Crystal; Symmetry; System; Method; Remark; Result; experimental value
K2Pb2CS; P3m1; -; GGA-PBE; -; "mass per unit volume 5.077 g/cc; avg. NN distance rNN 2.769 angstrom; length of lattice vector a 3.983 angstrom; c lattice constant 12.77 angstrom; mean distance between the lead site and the 3 closest atoms 2.622 angstrom"; -
InTlZn4Sr2; R-3m, rhombohedral; -; LAK; doubtful: it includes the strain energy of another functional's geometry; formation energy from the elements -0.09 eV/atom; -
Zn4Cd3SnO8; Cm, monoclinic; -; r²SCAN; -; harmonic average of the effective mass of holes over crystal directions 1.039 mₑ; -
Zn2MgCdTe4; Pmm2, orthorhombic; -; GLLB-SC; -; calculated band-gap energy 1.95 eV; -
VMn2BiO7; Cm, monoclinic; biaxial ε∥ = -1%, (001) plane; GGA-PBE; -; "length of lattice vector a 7.279 angstrom; lattice constant b 7.052 angstrom; c lattice constant 5.435 angstrom; mass per unit volume 5.855 g/cc; avg. NN distance rNN 1.855 angstrom; shortest center-to-vertex distance in the Mn coordination polyhedron 1.890 angstrom"; -
TiFePdSi2; I-4m2; -; r²SCAN; -; density of states within about 0.2 eV of the Fermi energy 0.598 states/eV per atom; -
ReSSe; P-6m2, hexagonal; -; PBE+D3(BJ); without LO-TO splitting; top zone-centre optical mode 343 1/cm; -
GeSi2; P3m1, trigonal; -; GGA-PBEsol; -; "mass per unit volume 3.395 g/cc; avg. NN distance rNN 2.374 angstrom; length of lattice vector a 3.902 angstrom; c lattice constant 19.11 angstrom; mean distance between the germanium site and the 4 closest atoms 2.412 angstrom"; -
Ga2InLuO6; P-3m1, trigonal; -; MACE-MPA-0 (machine-learned potential); -; "elastic tensor component C44 100.5 GPa; νH 0.308; polycrystalline longitudinal elastic wave velocity vl 6.047 km s⁻¹; shear sound speed (polycrystalline) 3.186 km s⁻¹; Debye temperature (elastic) 462.6 K"; -
rocksalt potassium fluoride; -; -; PBE+SOC; -; calculated smallest valence-to-conduction band gap at the same k-point 6.253 eV; band gap 10.8 eV
Be3HgS3Se; P3m1, trigonal; -; GGA-PBEsol; -; "mass per unit volume 4.838 g/cc; avg. NN distance rNN 2.166 angstrom; length of lattice vector a 3.606 angstrom; c lattice constant 12.28 angstrom; mean distance between the beryllium site and the 4 closest atoms 2.177 angstrom"; -
Cd6S5Te; P3m1, trigonal; -; MACE-MPA-0 (machine-learned potential); -; mean atomic volume 27.9 Å^3/atom; -
BN; F-43m; -; CHGNet 0.3.0 (machine-learned potential); -; mean atomic volume 5.9 Å^3/atom; volume 5.91 Å³/atom (diffraction)
ordered Cd0.25Zn0.75O; P4/mmm, tetragonal; -; MACE-MPA-0 (machine-learned potential); -; "modulus of rigidity (Hill average) 52.25 GPa; Young's modulus (Voigt–Reuss–Hill average) 140.8 GPa; elastic tensor component C11 221.9 GPa; elastic tensor component C12 98.92 GPa; elastic tensor component C13 129.5 GPa; elastic tensor component C33 228.4 GPa"; -
ordered As2S1.5Se1.5; -; freestanding sheet, biaxial in-plane strain ε = +1%; GGA-PBE; -; "avg. NN distance rNN 2.428 angstrom; thickness excluding van der Waals radii 5.663 angstrom; shortest center-to-vertex distance in the S coordination polyhedron 2.260 angstrom; d_max from S to its first coordination shell 2.549 angstrom"; -
ordered Sn0.5Ge0.5Se2; P-3m1, trigonal; -; r2SCAN+rVV10; -; "length of lattice vector a 3.717 angstrom; c lattice constant 12.38 angstrom; mass per unit volume 5.686 g/cc; avg. NN distance rNN 2.641 angstrom"; -
InAl2P3; P3m1; -; LDA; -; calculated smallest valence-to-conduction band gap at the same k-point 1.892 eV; -
tetragonal perovskite PTO; -; biaxial ε∥ = +1.5%, (001) plane; LDA; -; "strain energy 3.681 meV per atom; average in-plane normal stress (+ tensile, − compressive) 3.409 GPa"; -
AlIn2As2Sb; Imm2, orthorhombic; ε_[001] = -3%, uniaxial; PET-OMAD-S (machine-learned potential); -; mean atomic volume 28.2 Å^3/atom; -
Li6CO; P-6m2; -; GGA-PBEsol; -; mean atomic volume 9.8 Å^3/atom; -
Al3GaIn2N6; P3m1, trigonal; -; GGA-PBE; doubtful; "relative permittivity εr (electronic contribution, averaged over directions) 6.044; static refractive index n(0) averaged over directions 2.458"; -
MnLi2Cl4; Fmmm, orthorhombic; biaxial ε∥ = +1.5%, (001) plane; MACE-MPA-0 (machine-learned potential); -; "strain energy 1.733 meV per atom; average in-plane normal stress (+ tensile, − compressive) 0.884 GPa"; -
ordered In0.5Ga0.5S; R3m, rhombohedral; biaxial ε∥ = -2%, (0001) plane; PBE+D3(BJ); -; mean atomic volume 23.0 Å^3/atom; -
SrSc2TiO6; P4/mmm; on the lattice of SrAl2TiO6; GGA-PBEsol; doubtful: the gap is so narrow that the bands may be crossed or inverted; calculated band-gap energy 0.02 eV; -